Computed values

compound	space group	functional	mean free-carrier plasma frequency ω$_{pl}$ [eV]	experiment
hexagonal SrZnGa	P6$_{3}$/mmc	r2SCAN, from the Fermi surface	4.49	-
SnSe3	P21/m	r2SCAN+rVV10, from the Fermi surface	1.33	-
PrPd2Au4	I4/mmm, no. 139	r2SCAN, from the Fermi surface	4.46	-
monoclinic Ca$_{3}$YTi$_{4}$O$_{12}$	Pm	r2SCAN+rVV10, from the Fermi surface	2.04	-
rhombohedral Ni$_{4}$Ga$_{3}$Ge	R3	r2SCAN, from the Fermi surface	4.15	-
tetragonal TlPb$_{4}$Se$_{5}$	I4/m	r2SCAN, from the Fermi surface	2.27	-
cubic GaZr$_{4}$Se$_{8}$	F-43m	r2SCAN+rVV10, from the Fermi surface	1.79	-
Y3Te2	Pnma	r2SCAN, from the Fermi surface	1.89	-
Na2Ca2Ta3O10	I4/mmm	r2SCAN, from the Fermi surface	2.54	-
orthorhombic Ti$_{3}$Re	Immm	r2SCAN, from the Fermi surface	3.87	-
orthorhombic HfTe$_{5}$	Cmcm	r2SCAN, from the Fermi surface	0.99	-
orthorhombic Sc$_{5}$Ru	Cmmm	r2SCAN, from the Fermi surface	1.99	-
TbAl2Ge2	P-3m1	r2SCAN+rVV10, from the Fermi surface	4.88	-
rhombohedral PtTe	R-3m	r2SCAN, from the Fermi surface	6.24	-
Ba2In2Bi3	Cmcm	r2SCAN, from the Fermi surface	2.39	-
HfNiAu	Pnma	r2SCAN, from the Fermi surface	3.58	-
hexagonal Ta$_{2}$Co$_{3}$Ge	P6$_{3}$/mmc	r2SCAN, from the Fermi surface	2.13	-
tetragonal Pt$_{2}$AuZn	P4/mmm	r2SCAN, from the Fermi surface	7.42	-
shandite-type Pd$_{3}$Tl$_{2}$S$_{2}$	-	r2SCAN, from the Fermi surface	2.86	-
hexagonal KTaSe$_{3}$	P6$_{3}$mc	r2SCAN+rVV10, from the Fermi surface	0.84	-
orthorhombic Au$_{5}$ZnIn	Cmcm	r2SCAN, from the Fermi surface	6.86	-
C40 TaSi$_{2}$	-	r2SCAN, from the Fermi surface	3.65	plasma energy = 2.6 eV (Drude fit to optical constants)
Mg4In5Al	P4/m	r2SCAN, from the Fermi surface	7.80	-
cubic AuGeTe	P2$_{1}$3	r2SCAN, from the Fermi surface	3.56	-
tetragonal ordered In$_{0.75}$Ga$_{0.25}$Te	I-42m	r2SCAN+rVV10, from the Fermi surface	0.45	-
Ti$_{2}$AlN MAX phase	-	r2SCAN, from the Fermi surface	3.95	-
rhombohedral GeSb$_{3}$Se$_{6}$	R3	r2SCAN+rVV10, from the Fermi surface	1.59	-
trigonal Mg$_{2}$B	P-3m1	r2SCAN, from the Fermi surface	5.94	-
monoclinic SnNb$_{5}$Se$_{8}$	C2/m	r2SCAN, from the Fermi surface	1.76	-
rhombohedral MgTaN$_{2}$	R-3m	r2SCAN, from the Fermi surface	5.72	-
trigonal TlHfSe$_{2}$	P-3m1	r2SCAN+rVV10, from the Fermi surface	3.78	-
tetragonal Mg$_{2}$HfZr$_{2}$	I4/mmm	r2SCAN, from the Fermi surface	3.86	-